compound; space group; case; functional; remark; calculated band gap [eV]; lab value
Cu2InFrS2; C2/m; -; DFT (PBEsol); -; 0.25; -
C38H40Cl6N6O2S2; P-1; at p = 0.5 GPa; DFT-LDA; doubtful: the cell isn't fully relaxed; 0.53; -
Hf4Se5S3; Pm; -; HSE06+D3(BJ); -; 0.96; -
N; C2221; -; r2SCAN+D4; -; 7.89; N2 (Pa-3): optical gap = 8.5 eV (film, 6 K, VUV absorption)
TaW5Ti; Fmm2; -; GAM; -; 0.00; -
Co6RhRu; Pmm2; -; BEEF-vdW; -; 0.00; -
PtBaS3; P63/mmc; -; hybrid DFT (HSE06); -; 1.57; -
Hf3WTi2; P4/mmm; -; hybrid DFT (HSE06); -; 0.00; -
Ga6PtSr; P4/mmm; -; hybrid DFT (HSE06); -; 0.00; -
GaAg2Ca3; P4/mmm; biaxially strained by -1% in the (100) plane; HISS; -; 0.00; -
VInCsCl6; P312; ferromagnetic alignment; hybrid DFT (HSE06); -; 2.37; -
TiNbGaC; P-6m2; -; AM05; -; 0.00; -
C11H8BrN3O; P-1; at 4 GPa; DFT-LDA; -; 1.84; -
ZnNi4O8; R-3m; -; hybrid DFT (HSE06); doubtful; 1.27; -
InCd2AgS4; Cm; -; hybrid DFT (HSE06); -; 1.28; -
Ga5PtU; P4/mmm; -; DFT (PBEsol); not the ground state; 0.00; band gap = 0 eV (a metal, no gap)